{"formula": "SrCaBa2Zr4O12", "sg": "I4/mmm", "xc": "rigid-ion Morse (force field)", "cell volume per atom [Å3/atom]": 14.5}
{"formula": "Au6AsPS6", "sg": "R3", "xc": "AM05", "cell volume per atom [Å3/atom]": 21.1}
{"formula": "ordered Al3Si0.5Ge0.5", "sg": "P-6m2, hexagonal", "xc": "PBE+D3(BJ)", "cell volume per atom [Å3/atom]": 15.9}
{"formula": "ThPd", "sg": "Pnma", "xc": "DFT (PBEsol)", "cell volume per atom [Å3/atom]": 23.5, "expt.": "volume 24.25 Å³/atom (diffraction)"}
{"formula": "PbSb2O6-type SrSb2O6", "xc": "DFT (PBEsol)", "cell volume per atom [Å3/atom]": 14.6, "expt.": "volume 14.35 Å³/atom (294 K, diffraction)"}
{"formula": "ordered AlAs0.25P0.75", "sg": "P-43m, cubic", "xc": "LAK", "cell volume per atom [Å3/atom]": 21.4}
{"formula": "rock-salt LiCl", "sg": "Fm-3m, cubic", "xc": "RPBE+D3", "cell volume per atom [Å3/atom]": 17.1, "expt.": "volume 17.00 Å³/atom (diffraction)"}
{"formula": "Na3SbSe2S2", "sg": "Fmm2", "xc": "r2SCAN meta-GGA", "cell volume per atom [Å3/atom]": 25.1}
{"formula": "B-Nb2O5", "xc": "MACE-MPA-0 (machine-learned potential)", "cell volume per atom [Å3/atom]": 12.8, "expt.": "volume 11.91 Å³/atom (diffraction)"}
{"formula": "Sr3Ca3Nb2O8", "sg": "Fmmm, orthorhombic", "xc": "DFT (PBEsol)", "cell volume per atom [Å3/atom]": 13.6}
{"formula": "body-centered tetragonal Sn", "sg": "I4/mmm, tetragonal", "xc": "PET-OMAD-S (machine-learned potential)", "cell volume per atom [Å3/atom]": 26.2, "expt.": "volume 29.51 Å³/atom (diffraction)"}
{"formula": "Nb2Mo3", "sg": "C2/m, monoclinic", "xc": "DFT (PBEsol)", "cell volume per atom [Å3/atom]": 16.1}